HfWC2 (P63/mmc) | r2SCAN meta-GGA | modulus of rigidity: 224 GPa | Young modulus: 546 GPa
tetragonal TaRu4Al3 intermetallic (P4/mmm) | r2SCAN meta-GGA | modulus of rigidity: 126 GPa | Young modulus: 320 GPa
hexagonal niobium nitride Nb3N2 (P6322) | r²SCAN+rVV10 | modulus of rigidity: 134 GPa | Young modulus: 349 GPa
tetragonal vanadium tungsten boride VW4B3 (P4/mbm) | r2SCAN meta-GGA | modulus of rigidity: 208 GPa | Young modulus: 518 GPa
cubic Ti6IrGa intermetallic (Pm-3) | DFT (PBEsol) | modulus of rigidity: 29 GPa | Young modulus: 81 GPa
tetragonal ErTaIr6 intermetallic (P4/mmm) | r2SCAN meta-GGA | modulus of rigidity: 163 GPa | Young modulus: 410 GPa
orthorhombic barium copper oxide Ba2CuO3 (Immm) | r²SCAN+U | modulus of rigidity: 41 GPa | Young modulus: 107 GPa
cubic strontium molybdenum oxide Sr3Mo4O12 (Im-3m) | r2SCAN meta-GGA | modulus of rigidity: 108 GPa | Young modulus: 275 GPa
hexagonal YMgIr intermetallic (P-62m) | r2SCAN meta-GGA | modulus of rigidity: 42 GPa | Young modulus: 110 GPa
orthorhombic niobium iridium boride Nb2IrB2 (Cmmm) | DFT (PBEsol) | modulus of rigidity: 161 GPa | Young modulus: 409 GPa
tetragonal V2ReCo intermetallic (P4/mmm) | r2SCAN meta-GGA | modulus of rigidity: 127 GPa | Young modulus: 325 GPa
D03 triiron silicide | r2SCAN meta-GGA | modulus of rigidity: 50 GPa | Young modulus: 137 GPa [lab value: shear modulus = 88 GPa (experimental value quoted from Rausch and Kayser), Young's modulus = 203.07 GPa]
trigonal CsRb2LuNb2O8 (P-3m1) | r2SCAN meta-GGA | modulus of rigidity: 29 GPa | Young modulus: 72 GPa
tetragonal iron cobalt boride Fe5Co4B2 (I41/amd) | r2SCAN meta-GGA | modulus of rigidity: 135 GPa | Young modulus: 333 GPa
monoclinic AlTaO4 (aluminium tantalate) (P2/c) | r2SCAN meta-GGA | modulus of rigidity: 112 GPa | Young modulus: 289 GPa
trigonal In2TeO6 (indium tellurate) (P321) | r2SCAN meta-GGA | modulus of rigidity: 68 GPa | Young modulus: 180 GPa